Crystal, Space group, Case, Theory, Remark, Calculated energy gap [eV], measured
tetragonal palladium lead silicide (Pd5PbSi), P4/mmm, -, r2SCAN, -, 0.00, -
monoclinic ZrSi2O6, C2/c, -, HSE06, -, 6.79, -
LaY3S6, P21/m, -, an optimally tuned hybrid with spin-orbit coupling, -, 2.28, -
wolframite NbInO4, -, -, DD-r²SCANH with spin-orbit coupling, -, 5.62, -
orthorhombic ordered Sc0.25Al0.75N, Amm2, -, HSE06, -, 4.15, -
orthorhombic CdHg2Te2Se, Cmc21, -, HSE06, -, 0.42, -
half-Heusler IrNbGe, -, -, r2SCAN, -, 0.85, -
hexagonal Sr3BO3As, P63/mmc, -, HSE06, -, 2.81, -
monoclinic CaGeP2O8, C2/c, -, r²SCAN+rVV10, -, 5.27, -
cubic Ag3PO4, -, -, r²SCANh, -, 1.47, -
ThNI, P4/nmm, -, r²SCAN+D4, -, 3.10, -
CoGa2O4, Fd-3m, -, HSE06, -, 3.57, "optical gap = 3.55 eV (spinel, single crystal, ellipsometry)"
Cu2In2SeS3, C2, -, an optimally tuned hybrid with spin-orbit coupling, -, 1.30, "CuInS1.5Se0.5 (alloy, I-42d): band gap = 1.3 eV (film, spray pyrolysis)"
Rb3NaMo2O8, P-3m1, -, HSE06, -, 6.11, optical gap = 4.84 eV (UV-vis-NIR diffuse reflectance edge)
4H-SiC, -, -, r2SCAN, -, 2.61, "band gap = 3.26 eV (4H, 300 K)"
cubic lithium antimonide (Li3Sb), Fm-3m, -, HSE06, -, 1.20, band gap = 1.25 eV (β)
Hg4CdS5, P3m1, -, HSE06+D3, -, 0.70, -
triclinic TiLa8Sr2Si5O26, P1, -, HSE06, -, 6.01, -
Ba7ZnGa32O56, C2, no spin, r2SCAN, -, 2.66, -
Er2Al, Pnma, -, HSE06, 4f levels left out, 0.00, -
triclinic K3SiO3NH2, P-1, -, r2SCAN, -, 4.29, -
zinc-blende GaSb, -, -, HSE06, -, 0.88, "band gap = 0.67 eV (zincblende, 300 K)"
tetragonal In5CuSe4S4, P-42m, -, r2SCAN, -, 0.61, "In5CuSe4S4 (phase not stated): band gap = 1.3 eV (film, spray-pyrolysed)"
FeB-type NiY, -, -, r2SCAN, -, 0.00, -
NbGaSi, Cmcm, -, r²SCAN+rVV10, -, 0.00, -
Lu8AgGe3O20, P1, -, HSE06, -, 2.03, -
zinc-blende MgTe, -, -, G0W0 with spin-orbit coupling, -, 3.91, band gap = 3.5 eV (quoted in the Experimental column of Table 1)
Cu3Mo2O8(OH)2, P-1, -, r²SCAN+U, -, 1.29, -
orthorhombic Ca3SiBr2, Immm, -, HSE06, -, 0.60, -
Cd2TeSe, I-42d, -, an optimally tuned hybrid with spin-orbit coupling, -, 1.70, -
A-site-ordered perovskite Sn4Cu3SrO12, -, -, HSE06, -, 3.17, -
trigonal bismuth gallium telluride (Bi2Ga2Te5), P-3m1, -, rev-vdW-DF2, -, 0.00, -